Computed values

Compound	Space group	System	measured	Method	Remark	V/N [Å3/atom]
niobium disulfide (NbS2)	#186	-	-	PBE+D3(BJ)	-	18.6
SnCdO2	#8	-	-	rev-vdW-DF2	-	15.6
Ir2Ni6TiSi3	Pm	-	-	r2SCAN meta-GGA	-	11.8
alpha-cristobalite SiO2	P41212	-1.2% uniaxial strain along [100]	unstrained SiO2 (P41212): volume = 14.35 Å³/atom (diffraction)	DFT (PBEsol)	-	14.7
21R-silicon carbide	-	+1.5% uniaxial strain parallel to [0001]	unstrained SiC (P3m1): volume = 10.34 Å³/atom (diffraction)	PET-MAD-S 1.6+D3(BJ) (machine-learned potential)	-	10.4
huntite-type LaFe3B4O12	-	-	volume = 10.09 Å³/atom (diffraction)	r2SCAN meta-GGA	not the ground state	10.3
WAsO4	#88	-	-	DFT (PBEsol)	-	11.1
Hf3Ti2N5	#166	-	-	DFT (PBE)	-	10.9
Sn3Si5	Cm	at 8 GPa	-	DFT-LDA	-	22.1
BiVSe4	Cm	at 0.5 GPa	-	DFT-LDA	-	22.5
ZrTiPd2Si4	#6	-	-	DFT (PBEsol)	-	15.2
lanthanum hexaboride (LaB6)	#221	pressurized to 2.5 GPa	LaB6 (Pm-3m) at ambient pressure: volume = 10.26 Å³/atom (diffraction)	PET-MAD-S 1.6 (machine-learned potential)	-	10.2
zinc-blende SiGe	F-43m	-2.25% biaxial strain in the (001) plane	-	PET-OMAD-S (machine-learned potential)	-	20.7
AgNbO3	P4/mbm	-1% biaxial strain in the (001) plane	unstrained AgNbO3 (Pbcm): volume = 12.15 Å³/atom (292 K, diffraction)	MACE-MPA-0 (machine-learned potential)	-	12.5
Ni2Cu3	#12	-	-	DFT (PBE)	-	11.5
Tl4C2TeSe	#160	-	-	PBE+D3(BJ)	-	25.9
YScSi2O7	C2	-2% biaxial strain in the (001) plane	-	CHGNet 0.3.0 (machine-learned potential)	-	12.3
w-BN	P63mc	-	BN (F-43m): volume = 5.91 Å³/atom (diffraction)	DFT (PBEsol)	-	5.9
GeSi3	P2/m	-	-	PET-OMAD-S (machine-learned potential)	-	20.6
Pb2Ge5Si5	#156	biaxial ε∥ = +1.6%, (0001) plane	-	MACE-MPA-0 (machine-learned potential)	-	25.4
ScTiO3	#167	-	-	SevenNet-l3i5 (machine-learned potential)	-	11.1
W3MoS8	#44	-	-	PET-MAD-S 1.6+D3(BJ) (machine-learned potential)	-	17.9
Hf5SiN8	R-3m	-	-	DFT (PBE)	-	12.6
Ti3Ag	#223	-	Ti3Ag (P4/mmm): volume = 17.31 Å³/atom (diffraction)	r2SCAN meta-GGA	-	16.8